Calculated properties

Q: What does LDA give for Ce2YCd9 [Immm]?
A: The computed electronic band gap is 0.00 eV.

Task: estimate the HSE06 result for SrAsH [P21/m, no. 11].
Answer: computed electronic band gap 1.24 eV

Q: What does PBEsol give for the SrLaAgSe3(001) surface [P21/m, no. 11] (d_slab = 9.7 Å)?
A: The computed electronic band gap is 1.21 eV.

Q: What does HSE06 give for a (100) film of YMnSiN (about 7 Å thick (on the ordered crystal's own axes), with Ni for the outermost Mn)?
A: The computed electronic band gap is 0.00 eV.

Q: What does LDA give for the (110) surface of Mg2NiAg [P4/mmm] (6.5 Å film)?
A: The computed electronic band gap is 0.00 eV.

Q: What does PBEsol give for Y5BiSc2O12 [P1]?
A: The computed electronic band gap is 3.63 eV.

Task: estimate the WC result for WSTe [R3m].
Answer: computed electronic band gap 0.36 eV

Task: estimate the HSE06 result for the BaSr2Fe2O6(101) surface [I4/mmm, no. 139] (d_slab = 3.8 Å) (remark: not the ground state).
Answer: computed electronic band gap 3.47 eV

Q: What does PBEsol give for the La2NSeF(010) surface [C2/m, no. 12] (d_slab = 8.1 Å)?
A: The computed electronic band gap is 1.81 eV.

Q: What does HSE06 give for KTe [P63/mmc, no. 194]?
A: The computed electronic band gap is 1.50 eV.

Q: What does HSE06 give for the ordered Cd0.4Zn0.6Se(11-20) surface [R3m, no. 160] (d_slab = 6.1 Å)?
A: The computed electronic band gap is 2.61 eV.

Q: What does r²SCAN+D3(BJ) give for a two-dimensional (2D) nanosheet of HfSe3 [P21/m, no. 11] (1L)?
A: The computed electronic band gap is 0.77 eV.
When bulk HfSe3 (P21/m) is measured, the band gap is 1.02 eV.

Q: What does PBEsol give for the MoPt2(001) surface [Immm, no. 71] (d_slab = 4.1 Å)?
A: The computed electronic band gap is 0.00 eV.

Q: What does HISS give for Ta2PdAl3 [P63/mmc, no. 194]?
A: The computed electronic band gap is 0.00 eV.

Q: What does PBEsol+DMFT give for the (110) surface of AuNiSb [F-43m] (8.5 Å film)?
A: The computed electronic band gap is 0.00 eV.

Q: What does HSE06 give for a (001) surface slab of Ta2Rh2In (thickness ≈ 8 Å, indices referred to the ordered cell)?
A: The computed electronic band gap is 0.00 eV.

Task: estimate the HISS result for the Ga2SiSe(110) surface [I-42d, no. 122] (d_slab = 4.0 Å).
Answer: computed electronic band gap 2.16 eV

Task: estimate the HISS result for Y3GeTe2 [Immm, no. 71].
Answer: computed electronic band gap 0.00 eV

Task: estimate the LDA result for CrZn8 [I4/mmm, no. 139].
Answer: computed electronic band gap 0.00 eV

Task: estimate the AM05 result for the SnGeSeTe(010) surface [R3m, no. 160] (d_slab = 4.2 Å).
Answer: computed electronic band gap 0.89 eV

Q: What does r²SCAN-L give for Nb2CoAl3 [P63/mmc, no. 194]?
A: The computed electronic band gap is 0.00 eV.

Q: What does HISS give for the LaPt2SnP(110) surface [P4/nmm, no. 129] (d_slab = 4.5 Å)?
A: The computed electronic band gap is 0.00 eV.

Q: What does PBEsol give for PbPtF6 [R-3m, no. 166]?
A: The computed electronic band gap is 1.81 eV.

Q: What does PBEsol give for HfWO4 [P4/nmm, no. 129]?
A: The computed electronic band gap is 0.00 eV.

Q: What does r²SCAN+SOC give for TiTaZnC [R3m]?
A: The computed electronic band gap is 0.00 eV.

Task: estimate the vdW-DF2 result for In2AlAs2Sb [C2/m].
Answer: computed electronic band gap 0.00 eV

Task: estimate the HSE06 result for TaV5N10 [Cm, no. 8].
Answer: computed electronic band gap 1.09 eV

Task: estimate the HSE06 result for the ordered Ta1.5Nb1.5Pt(10-10) surface [R32, no. 155] (d_slab = 10.5 Å).
Answer: computed electronic band gap 0.00 eV

Task: estimate the LDA result for FePt2Ni [C2/m].
Answer: computed electronic band gap 0.00 eV

Q: What does PBEsol give for the (100) surface of Rb2AgPS4 [P-1] (11.5 Å film)?
A: The computed electronic band gap is 2.21 eV.
As measured, bulk Rb2AgPS4 (P-1) has a band gap of 2.6 eV (298 K, diffuse reflectance).

Q: What does HSE06 give for a (001) film of Sc2ZrN3 (about 10 Å thick ({110} on the underlying cubic axes), with In for the outermost Sc)?
A: The computed electronic band gap is 0.00 eV.

Q: What does HSE06 give for CaSnF6 [Fm-3m, no. 225]?
A: The computed electronic band gap is 8.03 eV.